First-principles data

[rVV10] ordered CdS0.5Te0.5 (space group R-3m), at 2 GPa (remark: without LO-TO splitting): highest Γ-point phonon frequency = 191 1/cm
[PET-MAD-S 1.6 (machine-learned potential)] O4ScV (space group C2/m) (remark: without LO-TO splitting): highest Γ-point phonon frequency = 915 1/cm [experiment: O4ScV (I41/a): highest zone-centre phonon 826.1 cm⁻¹ (powder, Raman)]
[PET-OMat-S (machine-learned potential)] PPdY (space group P6_3/mmc), +1% biaxial strain in the (0001) plane (remark: without LO-TO splitting): highest Γ-point phonon frequency = 288 1/cm
[r2SCAN] O3W (space group P4/nmm), +3% shear strain between [001] and [110] (remark: without LO-TO splitting): highest Γ-point phonon frequency = 1055 1/cm